{"compound": "Al2InScO6", "space_group": "No. 146", "system": "W_Sc defect, site fraction 1/4", "method": "vdW-DF-C09", "remark": "doubtful: it includes the strain energy of another functional's geometry", "substitution energy E_sub [eV]": 7.56}
{"compound": "Pd3BiSbSe2", "space_group": "C2/m", "method": "PBE", "DOS within ~0.4 eV of E_F [states/eV per atom]": 0.342, "mixing enthalpy with respect to C2/m Pd3Bi2Se2 and C2/m Pd3Sb2Se2 [meV per atom]": -15.42}
{"compound": "Zr3CN", "space_group": "No. 161", "method": "PET-MAD-S 1.6 (machine-learned potential)", "Hill shear modulus [GPa]": 107.8, "VRH-averaged elastic modulus E [GPa]": 265.3, "second-order elastic constant C11 [GPa]": 304.9, "second-order elastic constant C12 [GPa]": 88.92, "second-order elastic constant C13 [GPa]": 93.45, "second-order elastic constant C33 [GPa]": 312.7}
{"compound": "TiTaB2", "space_group": "No. 166", "method": "AM05", "DOS within ~0.2 eV of E_F [states/eV per atom]": 0.370, "mean Fermi velocity ⟨v_F⟩ [10⁵ m/s]": 6.486}
{"compound": "paraguanajuatite (Bi2Se3)", "system": "2D sheet, 1L", "method": "HSE06@PBE", "ionisation energy [eV]": 6.27}
{"compound": "InAl5Se4S2", "system": "2D sheet", "method": "SCAN", "remark": "doubtful: it includes the strain energy of another functional's geometry", "E_mix (reference: In3Se2S and Al3Se2S sheets of the same type) [meV per atom]": 9.331}
{"compound": "NbTaSe8", "space_group": "No. 89", "system": "(100)-oriented surface, film thickness 6.0 Å", "method": "PBE", "average distance from each atom to its closest neighbor [Å]": 2.486, "film thickness measured between the outermost atomic centers [Å]": 4.076, "shortest interatomic distance [Å]": 2.446}
{"compound": "Al5GaSb5As", "space_group": "No. 25", "method": "PET-MAD-S 1.6 (machine-learned potential)", "Hill shear modulus [GPa]": 29.13, "VRH-averaged elastic modulus E [GPa]": 73.84, "maximum zone-centre phonon frequency ω_max of the modelled cell [1/cm]": 343.6, "mixing enthalpy with respect to Pmm2 GaAl5As6 and Pmm2 GaAl5Sb6 [meV per atom]": 11.08, "Poisson's ratio (Voigt–Reuss–Hill average)": 0.267, "calculated Vickers hardness (empirical relation) [GPa]": 4.399}
{"compound": "Li4ZrPbO6", "space_group": "C2", "method": "PBE", "mean interatomic distance between zirconium and its 6 nearest neighbouring atoms [Å]": 2.118, "mean interatomic distance between lead and its 6 nearest neighbouring atoms [Å]": 2.196}
{"compound": "As2S2Se", "space_group": "No. 109", "method": "PBEsol+D3", "remark": "doubtful: it relaxed to a cell whose proportions differ from the given one's by over 8%", "m_h* (harmonic average over directions) [mₑ]": 0.561}
{"compound": "Ti2CuAl3", "space_group": "Cm", "method": "PBEsol", "DOS within ~0.4 eV of E_F [states/eV per atom]": 0.715}
{"compound": "MgCaGe2Si2", "space_group": "No. 160", "system": "(11-20)-oriented surface, film thickness 5.8 Å", "method": "PBE", "remark": "doubtful: it includes the strain energy of another functional's geometry", "surface energy per unit area [J/m^2]": 0.75}
{"compound": "CaCuF4", "space_group": "I4/mcm", "system": "neutral H interstitial, 24-atom cell, from the pure elements", "method": "SevenNet-l3i5 (machine-learned potential)", "defect formation energy [eV]": 0.15}
{"compound": "InGaNSb", "space_group": "P3m1", "system": "(11-20) surface, 7.7 Å film", "method": "LDA", "remark": "doubtful: it includes the strain energy of another functional's geometry", "surface energy per unit area [J/m^2]": 0.31}
{"compound": "AlTaTiC", "space_group": "No. 164", "system": "(10-10)-oriented surface, film thickness 5.3 Å", "method": "PBE", "DOS within ~0.2 eV of E_F [states/eV per atom]": 0.720}
{"compound": "SnSb2Te4", "space_group": "No. 166", "method": "rev-vdW-DF2", "volume [A^3/atom]": 32.6, "measured": "volume = 31.94 Å³/atom (diffraction)"}
{"compound": "CsCl-type FeTi", "system": "v_Fe× defect, in the titanium-rich limit, using a cell of 32 atoms", "method": "PBEsol", "remark": "doubtful: it includes the strain energy of another functional's geometry", "defect formation energy [eV]": 1.13}
{"compound": "ScTe", "space_group": "No. 194", "system": "Zr_Sc defect, 25% Zr doping", "method": "PBEsol", "DOS within ~0.4 eV of E_F [states/eV per atom]": 0.648}
{"compound": "In4Ga2Al3Sb3As6", "space_group": "Cm", "method": "HSE06", "calculated VBM–CBM gap [eV]": 0.37}
{"compound": "rock-salt MgS", "space_group": "Fm-3m", "system": "(110) surface, 7.3 Å film", "method": "PBE+D3(BJ)", "E_vac − E_CBM [eV]": 3.77}
{"compound": "BiSbSeTe2", "space_group": "No. 160", "system": "2D sheet, 1L", "method": "RPBE+D3", "E_vac − E_CBM [eV]": 4.21}
{"compound": "AlScO3", "space_group": "No. 12", "method": "PBEsol", "calculated minimum direct band gap [eV]": 4.411}
{"compound": "BP", "space_group": "P63/mmc", "method": "r2SCAN+rVV10", "unit cell dimension a [Å]": 3.202, "cell length c [Å]": 7.333}
{"compound": "SrAg2Si2", "space_group": "I4/mmm", "system": "(100) surface, 6.6 Å film", "method": "PBE", "WF [eV]": 3.81}
{"compound": "Al2TeSe", "space_group": "No. 160", "system": "2D sheet, 3L", "method": "PBE+D3(BJ)", "remark": "doubtful", "E_vac − E_CBM [eV]": 4.17}
{"compound": "InBP2", "space_group": "R3m", "system": "(11-20) surface, 5.4 Å film", "method": "PBEsol", "ionisation energy [eV]": 4.31}
{"compound": "WNbTe4", "space_group": "No. 8", "system": "2D sheet, 1L", "method": "r2SCAN", "remark": "doubtful: it includes the strain energy of another functional's geometry", "formation energy per atom [eV/atom]": -0.26}
{"compound": "rhombohedral FeBiO3", "method": "PET-OMat-S (machine-learned potential)", "remark": "not the ground state", "volume [A^3/atom]": 12.9, "measured": "volume = 12.40 Å³/atom (10 K, diffraction)"}
{"compound": "B3P2As", "space_group": "No. 44", "system": "Te_As defect, site fraction 1/5", "method": "PET-OMat-S (machine-learned potential)", "substitution energy E_sub [eV]": 1.93}
{"compound": "WTa", "space_group": "No. 65", "system": "(010)-oriented surface, film thickness 11.5 Å", "method": "PBE", "DOS within ~0.2 eV of E_F [states/eV per atom]": 0.839}
{"compound": "PdAu2In3", "space_group": "Cmmm", "method": "r2SCAN", "DOS within ~0.4 eV of E_F [states/eV per atom]": 0.347}
{"compound": "L12 AgCu3", "space_group": "No. 221", "system": "v_Ag× defect, in the silver-rich limit, using a cell of 32 atoms", "method": "r2SCAN", "defect formation energy [eV]": 1.12}